Ca2Nb2O7 in Fd-3m by r²SCAN → volume 12.9 Å³/atom [experiment: volume 12.56 Å³/atom (diffraction)]
hexagonal ZnTi4N3 in P6_3/mmc, hexagonal by r²SCAN → shear modulus 126 GPa, Young's modulus 312 GPa